Task: estimate the GGA-PBEsol result for LiAsSe$_2$ [No. 8].
Answer: atomic volume 21 Å³ per atom
Experiment gives LiAsSe2 (Cc) a volume of 21.74 Å³/atom (100 K, diffraction).

Q: What does SevenNet-0 (machine-learned potential) give for MnFeCo$_4$Ni$_2$ [No. 156] ((1+1) SL)?
A: The atomic volume is 11 Å³ per atom.

Q: What does GGA-PBE give for CdHgSSe [R3m]?
A: The atomic volume is 28 Å³ per atom.

Q: What does LDA give for AgYF$_4$ [No. 166]?
A: The atomic volume is 14 Å³ per atom.

Task: estimate the SevenNet-l3i5 (machine-learned potential) result for ordered PbTe$_{0.25}$S$_{0.25}$Se$_{0.5}$ [No. 99] ((1+1) SL).
Answer: atomic volume 31 Å³ per atom

Q: What does MACE-MPA-0 (machine-learned potential) give for FePdNiPt [No. 123] ((2+2) SL)?
A: The atomic volume is 14 Å³ per atom.

Q: What does GGA-PBE give for zinc metasilicate (ZnSiO$_3$) [No. 12]?
A: The atomic volume is 10 Å³ per atom.
In the lab, ZnSiO3 (C2/c) shows a volume of 11.05 Å³/atom (diffraction).

Q: What does GGA-PBE give for AlGaP2O8 [C2] (2 + 2 superlattice)?
A: The atomic volume is 14 Å³ per atom.

Q: What does MACE-MPA-0 (machine-learned potential) give for MnWSi$_2$ [No. 38]?
A: The atomic volume is 13 Å³ per atom.

Task: estimate the PET-OMat-S (machine-learned potential) result for Fe2MnCoB4 [Pm] (2 + 2 superlattice).
Answer: atomic volume 8 Å³ per atom

Q: What does Stillinger-Weber (force field) give for Zn4SeSTe2 [P3m1] (2 + 2 superlattice)?
A: The atomic volume is 25 Å³ per atom.

Q: What does GGA-PBEsol give for GeSnO4 [P21/m]?
A: The atomic volume is 12 Å³ per atom.